Calculated properties

kesterite copper zinc germanium selenide; AM05; unit-cell edge length a: 5.579 Å; cell parameter along the c axis: 11.081 Å; vs experiment: a = 5.61 Å (X-ray diffraction)
calcite-type iron borate; r2SCAN0; unit-cell edge length a: 4.599 Å; cell parameter along the c axis: 14.431 Å; vs experiment: a = 4.626, c = 14.496 Å (calcite structure)
dhcp La in P63/mmc; r2SCAN+rVV10; unit-cell edge length a: 3.739 Å; cell parameter along the c axis: 11.895 Å; vs experiment: a = 3.774, c = 12.17 Å (hexagonal)
Nb3Se5Cl7 in P21/m; HSE06+D3; unit-cell edge length a: 7.413 Å; cell parameter along the b axis: 12.517 Å; cell parameter along the c axis: 7.953 Å; angle β between lattice vectors a and c: 106.41 deg
nine-layer rhombohedral barium ruthenate; DFT (LDA); unit-cell edge length a: 5.630 Å; cell parameter along the c axis: 21.304 Å; vs experiment: a = 5.737, c = 21.593 Å (9-layer polytype, single crystal, 90 K, single-crystal X-ray diffraction)
pyrite-type platinum diarsenide; optB86b-vdW; unit-cell edge length a: 6.025 Å; vs experiment: a = 5.95 Å (C2 (pyrite type), diffraction)
AlB2-type zirconium diboride; revPBE; unit-cell edge length a: 3.183 Å; cell parameter along the c axis: 3.555 Å; vs experiment: a = 3.17, c = 3.53 Å
B2 O10 Pb4 S1 in P2_1/c, monoclinic; AM05; unit-cell edge length a: 6.997 Å; cell parameter along the b axis: 16.092 Å; cell parameter along the c axis: 9.622 Å; angle β between lattice vectors a and c: 109.11 deg
kesterite Cu2ZnGeS4 in I-4; vdW-DF3-opt2; unit-cell edge length a: 5.322 Å; cell parameter along the c axis: 10.564 Å; vs experiment: a = 5.343, c = 10.511 Å (295 K, neutron powder Rietveld refinement)
Tl2O3 in Ia-3; RPBE; unit-cell edge length a: 10.882 Å; vs experiment: a = 10.59 Å (D5_3 (bixbyite type), diffraction)
α-tin monoxide; DFT-r2SCAN; unit-cell edge length a: 3.812 Å; cell parameter along the c axis: 4.945 Å; vs experiment: a = 3.849, c = 4.894 Å (296 K, diffraction)
lithium trihydrogen selenite in Pc, monoclinic; BEEF-vdW; unit-cell edge length a: 5.614 Å; cell parameter along the b axis: 8.535 Å; cell parameter along the c axis: 7.412 Å; angle β between lattice vectors a and c: 123.49 deg
In1 P2 Se6 Tl1 in P-1, triclinic; revPBE (remark: it relaxed far from the starting structure); unit-cell edge length a: 6.720 Å; cell parameter along the b axis: 9.302 Å; cell parameter along the c axis: 13.406 Å; interaxial angle alpha: 110.42 deg; angle β between lattice vectors a and c: 98.13 deg; γ: 98.43 deg
spinel CdCr2Se4 in Fd-3m; vdW-DF2; unit-cell edge length a: 11.169 Å; vs experiment: a = 10.755 Å (spinel)
Cu3 K3 S7 Th2 in Cmcm, orthorhombic; HSEsol; unit-cell edge length a: 4.029 Å; cell parameter along the b axis: 14.058 Å; cell parameter along the c axis: 24.447 Å
Cl3 Hg1 Tl1 in Pnma, orthorhombic; r2SCANh; unit-cell edge length a: 9.287 Å; cell parameter along the b axis: 4.385 Å; cell parameter along the c axis: 14.063 Å; vs experiment: a = 9.16, b = 4.355, c = 14.04 Å (powder X-ray diffraction, on the paper's own axes)
cadmium antimonide in Pbca, orthorhombic; HSE06+D3; unit-cell edge length a: 6.369 Å; cell parameter along the b axis: 8.198 Å; cell parameter along the c axis: 8.460 Å; vs experiment: a = 6.47 Å (300 K, on the paper's own axes)
orthorhombic lead(II) chloride; optB86b-vdW; unit-cell edge length a: 7.576 Å; cell parameter along the b axis: 4.530 Å; cell parameter along the c axis: 9.095 Å; vs experiment: a = 7.605 Å (compiled crystal data, on the paper's own axes)
aeschynite-type calcium metatantalate; B3LYP; unit-cell edge length a: 11.213 Å; cell parameter along the b axis: 7.559 Å; cell parameter along the c axis: 5.423 Å; vs experiment: a = 11.068, b = 7.505, c = 5.378 Å (diffraction, on the paper's own axes)
face-centered cubic nickel; BEEF-vdW; unit-cell edge length a: 3.546 Å; vs experiment: a = 3.52 Å (cubic, 300 K)
B3 Cr5 in I4/mcm, tetragonal; BLYP; unit-cell edge length a: 5.493 Å; cell parameter along the c axis: 10.057 Å; vs experiment: a = 5.473 Å (tetragonal)
delta-tantalum nitride in Fm-3m, cubic; r2SCAN-L; unit-cell edge length a: 4.414 Å; vs experiment: a = 4.323 Å (cubic, combustion-synthesized powder)
LiYbW2O8 in P2/c; r2SCAN+D3; unit-cell edge length a: 4.954 Å; cell parameter along the b axis: 5.816 Å; cell parameter along the c axis: 10.795 Å; angle β between lattice vectors a and c: 114.58 deg
B1 In2 O12 P3 in P6_3/m, hexagonal; r2SCAN+rVV10; unit-cell edge length a: 8.147 Å; cell parameter along the c axis: 7.768 Å; vs experiment: a = 8.17, c = 7.737 Å (293 K, diffraction)
MoPt2-type VPt2 in Immm; vdW-DF2; unit-cell edge length a: 2.829 Å; cell parameter along the b axis: 3.884 Å; cell parameter along the c axis: 8.756 Å; vs experiment: a = 2.724 Å (X-ray powder diffraction, on the paper's own axes)
uranium nitride in Fm-3m, cubic; revPBE; unit-cell edge length a: 4.889 Å; vs experiment: a = 4.89 Å (rocksalt, 300 K)
α-anhydrous borax; SCAN; unit-cell edge length a: 6.486 Å; cell parameter along the b axis: 8.576 Å; cell parameter along the c axis: 10.402 Å; interaxial angle alpha: 93.13 deg; angle β between lattice vectors a and c: 94.82 deg; γ: 90.59 deg
ε-tellurium tetraiodide; HSEsol; unit-cell edge length a: 17.109 Å; cell parameter along the c axis: 11.712 Å; vs experiment: a = 16.12, c = 11.2 Å (tetragonal, X-ray diffraction)
braunite (Mn7SiO12); r2SCAN+rVV10; unit-cell edge length a: 9.420 Å; cell parameter along the c axis: 18.643 Å; vs experiment: a = 9.408, c = 18.668 Å (braunite)
α-quartz-type GaAsO4 in P3121; BLYP; unit-cell edge length a: 5.198 Å; cell parameter along the c axis: 11.742 Å; vs experiment: a = 5 Å (low quartz type)
1T-germanium diiodide; r2SCAN-L; unit-cell edge length a: 4.277 Å; cell parameter along the c axis: 7.189 Å; vs experiment: a = 4.245 Å (CdI2 type)
chromium tetraphosphide in C2/c, monoclinic; DFT-PBEsol; unit-cell edge length a: 5.148 Å; cell parameter along the b axis: 10.646 Å; cell parameter along the c axis: 5.623 Å; angle β between lattice vectors a and c: 110.13 deg; vs experiment: a = 5.191, b = 10.76, c = 5.771 Å (on the paper's own axes)